Calculations on Pt4Au3Sn (space group I4/mmm, No. 139) with MACE-MPA-0 (machine-learned potential) (remark: without LO-TO splitting) yield a highest-frequency Γ mode without LO–TO splitting of 151 cm⁻¹.
With r2SCAN meta-GGA, we obtain for CdHgOTe (space group P-4, No. 81) a formation enthalpy of -0.48 eV per atom.
With optB88-vdW, we obtain for Hf3ZrBi2As2 (space group P3m1, No. 156) a density of states N(E) averaged over approximately EF ± 0.2 eV of 0.286 states/eV per atom.
With r2SCAN meta-GGA, we obtain for C14H8O2 (space group P21/c) (at 1 GPa) (remark: doubtful) a hole effective mass mh* harmonically averaged over directions of 5.260 m_0.
Calculations on Cd2MgSe3 (space group Immm, No. 71) with r2SCAN meta-GGA yield a formation enthalpy of -0.90 eV per atom.
Calculations on C2N2O (space group Pbca, No. 61) with HSE06+D3(BJ) yield a calculated minimum direct energy gap of 6.770 eV and a hole effective mass mh* harmonically averaged over directions of 2.289 m_0.
Calculations on Zr2VAl3 (space group R-3m, No. 166) (ISPIN = 1) with HSE06 hybrid DFT yield a density of states N(E) averaged over approximately EF ± 0.4 eV of 0.611 states/eV per atom.
With DFT-LDA, we obtain for CBrN (space group R3m, No. 160) a B0 of 16 GPa.
Calculations on FeCoAl (space group I4mm, No. 107) with BEEF-vdW yield a formation enthalpy of -0.29 eV per atom.
Calculations on HfVMo2N2 (space group Amm2, No. 38) (keeping the TiVMo2N2 lattice) with PBEsol+DMFT yield a calculated band gap of 0.00 eV.
Calculations on CaBi2HfO6 (space group R3) with MACE-MPA-0 (machine-learned potential) (remark: without LO-TO splitting) yield a highest-frequency Γ mode without LO–TO splitting of 617 cm⁻¹.
With r²SCAN+D3(BJ), we obtain for Hf2SnS4Te2 (space group P3m1) (-0.8% biaxial strain in the (0001) plane) a V/N of 25.0 Å^3/atom.
Calculations on CoAu2SnIn (space group P3m1, No. 156) (FM) with TM yield a V/N of 18.9 Å^3/atom.
Calculations on Ti5Ni3Pd3Al (space group Imm2, No. 44) (6 GPa) with PET-OMat-S (machine-learned potential) yield a V/N of 13.9 Å^3/atom.
Measurements on unstrained TiPd3 (Pm-3m) find a volume of 13.94 Å³/atom (diffraction). With rMS-RPBEl, we obtain for L12 TiPd3 (space group Pm-3m, No. 221) (uniaxially strained by -3.6% along [111]) a V/N of 14.5 Å^3/atom.
When unstrained PbHfS3 (Pnma) is measured, the volume is 23.40 Å³/atom (diffraction). Calculations on PbHfS3 (space group R3c, No. 161) (under biaxial strain of -1.6% in the (0001) plane) with HSE06 hybrid DFT yield a V/N of 23.4 Å^3/atom.
Calculations on LiTiPt6 (space group P4/mmm, No. 123) with r2SCAN meta-GGA yield a volumetric mass density of 17.36 g/cm³, a mean nearest-neighbor separation of 2.738 Å, an a-axis length of 3.901 Å, a unit-cell parameter c of 7.702 Å and an average distance from the Li site to its 12 nearest neighbors of 2.743 Å.
With HSE06 hybrid DFT, we obtain for HfTiNi2Si2 (space group R3m) a calculated band gap of 0.97 eV.
Calculations on Mg4LaAl3 (space group P4/mmm, No. 123) (under biaxial strain of -1% in the (100) plane) with PET-MAD-S 1.6 (machine-learned potential) yield a strain energy of 1.209 meV/atom and a mean biaxial stress (tension positive) of -0.859 GPa.
With r²SCAN+D4, we obtain for C9H3BCl4F2N2 (space group P-1, No. 2) (remark: doubtful) a hole effective mass mh* harmonically averaged over directions of 3.201 m_0.
Experimentally, unstrained FePt3 (Pm-3m) has a volume of 14.42 Å³/atom (diffraction). With SCAN+rVV10, we obtain for L12 FePt3 (space group Pm-3m, No. 221) (under biaxial strain of -0.8% in the (001) plane) (remark: not the ground state) a V/N of 14.0 Å^3/atom.
Calculations on Fe3Cd (space group Pm-3n, No. 223) with r2SCAN meta-GGA yield a calculated band gap of 0.00 eV.
Calculations on Sc6WO12 (space group R-3, No. 148) (under biaxial strain of +1.2% in the (0001) plane) with r2SCAN meta-GGA yield a calculated minimum direct energy gap of 3.644 eV.
Calculations on Sr2CdPBi (space group P4/mmm, No. 123) with PET-MAD-S 1.6 (machine-learned potential) yield a V/N of 33.4 Å^3/atom.
With r2SCAN meta-GGA, we obtain for Pd2Pt2Al (space group I4/mmm) (on the lattice of Pd2Au2Al) a density of states N(E) averaged over approximately EF ± 0.2 eV of 1.042 states/eV per atom.
Calculations on Co3RuAl2 (space group Cm, No. 8) with GGA-PBEsol yield a formation enthalpy of -0.19 eV per atom.
Calculations on ScAl6BN8 (space group P3m1, No. 156) with PET-OMat-S (machine-learned potential) yield a formation enthalpy of -1.28 eV per atom.
With PBEsol+D3(BJ), we obtain for C2H12Al2N2 (space group P21/c, No. 14) (remark: doubtful: it includes the strain energy of another functional's geometry) a formation enthalpy of -0.22 eV per atom.
In the lab, unstrained ZrS3 (monoclinic, P21/m) shows a density of 3.66 g/cm³ (298 K). Calculations on ZrS3 (space group Cmcm, No. 63) (uniaxially strained by +1% along [001]) with HSE06+D3 yield an a-axis length of 5.110 Å, a length of lattice vector b of 18.47 Å, a unit-cell parameter c of 3.657 Å, a volumetric mass density of 3.606 g/cm³, a mean nearest-neighbor separation of 2.325 Å and a minimum first-shell distance around Zr of 2.602 Å.
When UPdAs2 (P4/nmm) is measured, the ordered moment is 1.69 μB (for U, 8.7 K, neutron diffraction). With LDA (VWN), we obtain for UPdAs2 (space group P4/nmm, No. 129) a density of states N(E) averaged over approximately EF ± 0.4 eV of 1.557 states/eV per atom and a largest atomic spin magnetic moment of 1.255 μB.
With PET-OMat-S (machine-learned potential), we obtain for Fe6AlGe (space group P4/mmm, No. 123) (remark: without LO-TO splitting) a highest-frequency Γ mode without LO–TO splitting of 340 cm⁻¹.
With HSE06 hybrid DFT, we obtain for RbKHgSb (space group P63mc, No. 186) a density of states N(E) averaged over approximately EF ± 0.2 eV of 0.431 states/eV per atom.